DFT-LDA gives Rb2Hg4ScAlTe8 (P222) (remark: doubtful: it includes the strain energy of another functional's geometry) a formation energy of -0.46 eV per atom.
SCAN+rVV10 gives Mg12PdIn3 intermetallic (P4/mmm) a formation energy of -0.22 eV per atom.
vdW-DF3-opt1 predicts that InGa2Te4 (indium gallium telluride) (I-42m) (remark: doubtful: it includes the strain energy of another functional's geometry) has a formation energy of -0.20 eV per atom.
SCAN+rVV10 predicts that BaTa2As2O11 (R-3m) (remark: doubtful: it includes the strain energy of another functional's geometry) has a formation energy of -2.48 eV per atom.
r²SCAN gives KAuCl4 (potassium gold chloride) (P2_1/c) a formation energy of -1.12 eV per atom. Experiment gives it a formation enthalpy of -609 kJ/mol (isoperibol solution calorimetry).
BEEF-vdW predicts that La2CoGe2 (lanthanum cobalt germanide) (C2/m) (remark: doubtful: it includes the strain energy of another functional's geometry) has a formation energy of -0.65 eV per atom.
BEEF-vdW gives Ti4Mn4VFe3Al4 (P-43m) (remark: doubtful: it includes the strain energy of another functional's geometry) a formation energy of -0.30 eV per atom.
r²SCAN gives Zr8C5N (Immm) a formation energy of -1.10 eV per atom.
HSE gives Ga3Al2N3P2 (R3m) (remark: doubtful: it includes the strain energy of another functional's geometry) a formation energy of -0.45 eV per atom.
vdW-DF-C09 predicts that RbLiSe (rubidium lithium selenide) (P4/nmm) (remark: doubtful: it includes the strain energy of another functional's geometry) has a formation energy of -1.37 eV per atom.
DFT-LDA gives Nb5V3C3N5 (P3m1) (remark: doubtful: it includes the strain energy of another functional's geometry) a formation energy of -1.02 eV per atom.
r2SCAN+rVV10 gives Sn3S5Se (Cm) (remark: doubtful: it includes the strain energy of another functional's geometry) a formation energy of -0.57 eV per atom.
rVV10 gives an ultrathin sheet of MnSnSe4 (manganese tin selenide) (C2/m) (1 monolayer) a formation energy of -0.24 eV per atom.
HSE predicts that TlTaF6 (thallium tantalum fluoride) (R-3m) (remark: doubtful: it includes the strain energy of another functional's geometry) has a formation energy of -3.08 eV per atom.
GAM gives Ca6SnGeO2 (Pmma) (remark: doubtful: it includes the strain energy of another functional's geometry) a formation energy of -1.20 eV per atom.
DFT-LDA gives FeTlO3 (iron thallium oxide) (R-3) (remark: not the ground state; doubtful: it includes the strain energy of another functional's geometry) a formation energy of -1.22 eV per atom.
HSE predicts that LiRuO3 (lithium ruthenium oxide) (R-3c) (remark: doubtful: it includes the strain energy of another functional's geometry) has a formation energy of -1.12 eV per atom.
SOGGA predicts that V3WCo4Ge4 (vanadium tungsten cobalt germanide) (Pm) (remark: doubtful: it includes the strain energy of another functional's geometry) has a formation energy of -0.35 eV per atom.
GGA-PBEsol gives Ti4Ir4SiGe3 (Pm) a formation energy of -0.83 eV per atom.
HSE gives Cd2OS (Pmmn) a formation energy of -0.78 eV per atom.
MACE-MPA-0 (machine-learned potential) gives CoAgAl2 intermetallic (Cmme) a formation energy of -0.21 eV per atom.
optPBE-vdW predicts that Ta2GaC (R3m) has a formation energy of -0.53 eV per atom.
PET-OMat-S (machine-learned potential) gives NaAlSe2 (I-42d) a formation energy of -1.05 eV per atom.
GGA-PBEsol gives PtGe2 (platinum germanide) (Pnnm) a formation energy of -0.38 eV per atom.
WC predicts that Nb10MoWSn4 intermetallic (I-42m) (remark: doubtful: it includes the strain energy of another functional's geometry) has a formation energy of -0.15 eV per atom.
r2SCAN+SOC predicts that TiPtAuCu intermetallic (I-4m2) (remark: doubtful: it includes the strain energy of another functional's geometry) has a formation energy of -0.53 eV per atom.
GGA-PBEsol gives Ru6Pt intermetallic (C2/m) a formation energy of 0.07 eV per atom.
AM05 predicts that WIr2Co intermetallic (Ama2) (remark: doubtful: it includes the strain energy of another functional's geometry) has a formation energy of -0.27 eV per atom.
TPSS gives TiNi2Si2 (titanium nickel silicide) (I4/mmm) a formation energy of -0.66 eV per atom.
HSE gives La4PSb2As (Cmmm) (remark: doubtful: it includes the strain energy of another functional's geometry) a formation energy of -1.60 eV per atom.
vdW-DF-cx predicts that CuInSn intermetallic (P4_2/mmc) (remark: doubtful: it includes the strain energy of another functional's geometry) has a formation energy of 0.04 eV per atom.
HSE predicts that HfZrNb2Sn2 intermetallic (I4mm) (remark: doubtful: it includes the strain energy of another functional's geometry) has a formation energy of -0.45 eV per atom.